Computed values

Crystal & Symmetry & System & Theory & Remark & Result & expt. \\
\hline
BiRu$_{2}$BaP & I4mm, tetragonal & - & BLYP & - & density of states within about 0.2 eV of the Fermi level 0.476 states/eV per atom & - \\
Ir5Al & P4/mmm & - & DFT-PBEsol & - & lowest optical phonon at the zone centre (negative if imaginary) 76.08 cm⁻¹ & - \\
V8Zn & I4/mmm & +1% uniaxial strain along [100] & BEEF-vdW & doubtful: the average over energy may be far from the value at the Fermi level itself, and can even change the other way & density of states within about 0.2 eV of the Fermi level 1.254 states/eV per atom & - \\
In$_{2}$PtPdLa$_{2}$N$_{2}$ & P2$_{1}$/m, monoclinic & - & DFT-PBEsol & - & volume 19.1 Å³/atom & - \\
β-KrF2 & P42/mnm & at 3 GPa & mTASK & doubtful & mean electron mass 1.40 m_e & - \\
HgCd$_{2}$Mg$_{2}$Te$_{5}$ & Cm, monoclinic & +1% biaxial strain in the (001) plane & DFT-HSE06 & - & computed smallest direct gap 1.706 eV & - \\
CdZn3S3Se & P3m1 & - & DFT-PBEsol & - & elastic constant C13 44.40 GPa; elastic constant C33 132.1 GPa; elastic constant C44 21.91 GPa; Poisson's ratio (Hill average) 0.327; longitudinal speed of sound in a polycrystal 4.702 km/s; transverse speed of sound in a polycrystal 2.384 km/s & - \\
HgBH5 & C2/c & - & DFT-PBEsol & - & energy of formation 0.17 eV/atom & - \\
LaZn2 & Imma & +1.5% biaxial strain in the (010) plane & DFT-PBEsol & - & lattice constant a 4.674 Å; lattice constant b 7.421 Å; lattice constant c 7.392 Å; density 6.986 g/cm³; mean distance to the nearest neighbour 2.770 Å; shortest distance from Zn to its first shell of neighbours 2.596 Å & LaZn2 (Imma): a = 4.689, b = 7.638, c = 7.593 Å (diffraction, on the paper's own axes) \\
AlGa$_{2}$ZnBa & I$\bar{4}$m2, tetragonal & - & SOGGA & - & density of states within about 0.2 eV of the Fermi level 0.324 states/eV per atom & - \\
Fe6ZnGe & P4/mmm & - & DFT-r2SCAN & - & volume 12.0 Å³/atom & - \\
NbSiC2 & R3m & on the lattice of TiSiC2 & DFT (LDA) & - & density of states within about 0.2 eV of the Fermi level 0.430 states/eV per atom; mean Fermi velocity 3.526 10⁵ m/s & - \\
InZnCe & P6$_{3}$/mmc, hexagonal & +1.5% biaxial strain in the (11-20) plane & DFT-PBEsol & doubtful & net moment 0.28 μB/atom & - \\
hexagonal GeO$_{2}$ & - & +1.5% uniaxial strain along [1-100] & DFT-r2SCAN & - & energy relative to the unstrained cell 0.293 meV/atom; uniaxial stress, positive in tension 0.719 GPa & - \\
Mg2CoSn & P63/mmc & +1% biaxial strain in the (0001) plane & DFT (LDA) & - & density of states within about 0.2 eV of the Fermi level 0.607 states/eV per atom & - \\
Sn$_{2}$BaTe$_{3}$ & P$\bar{3}$m1, trigonal & +1.2% uniaxial strain along [0001] & PBE0 & - & computed smallest direct gap 1.377 eV & - \\